Compound & Symmetry & expt. & Functional & Remark & Result \\
\hline
simple cubic silicon & - & - & GGA-PBE & - & DOS within ~0.2 eV of EF 0.433 states/eV per atom \\
hcp rhodium & #194 & Rh (Fm-3m): volume 13.75 Å³/atom (diffraction) & GGA-PBE & - & volume per atom 14.1 Å³/atom \\
InN & F-43m & - & DFT-LDA & - & shear modulus (VRH average) 55.30 GPa; E_Hill 147.1 GPa; elastic constant C11 184.1 GPa; elastic constant C12 124.3 GPa; elastic constant C44 83.38 GPa; Poisson's ratio νH in the Hill approximation 0.330 \\
Sr₂ZrPbO₆ & #123 & - & GGA-PBE & doubtful & mh* (harmonic average over directions) 0.705 m_e \\